Computed values

Compound; Space group; Case; Theory; Volume per atom [A^3/atom]; measured
KCo2In9; P6/mmm; -; r2SCAN+rVV10; 23.0; volume = 23.63 Å³/atom (293 K, diffraction)
Bi5Se5S2; C2/m; -; DFT (r2SCAN); 28.9; -
hexagonal Gd2O2S; P-3m1; -; r2SCAN+rVV10; 17.0; volume = 17.12 Å³/atom (diffraction)
Pb4SeS3; R-3m; -; r2SCAN+rVV10; 27.0; -
FeAsS; P21/c; -; r2SCANh; 14.1; volume = 14.62 Å³/atom (diffraction)
KNaCdO2; C2/m; -; DFT (r2SCAN); 17.0; -
MgPd7Se16O40; P-1; -; HSE06+D3; 14.3; -
zinc-blende GaN; F-43m; no spin; r2SCAN+rVV10; 11.3; GaN (P63mc): volume = 11.52 Å³/atom (diffraction)
Y8C3O2; C2/m; -; DFT (r2SCAN); 19.8; -
TiCu2; Cmcm; spin polarisation off; DFT (r2SCAN); 13.1; -
Pd2Si; I4/mmm; -; DFT (r2SCAN); 15.3; Pd2Si (P-62m): volume = 13.94 Å³/atom (diffraction)
Dy2Rh6B; Fm-3m; -; DFT (r2SCAN); 15.0; -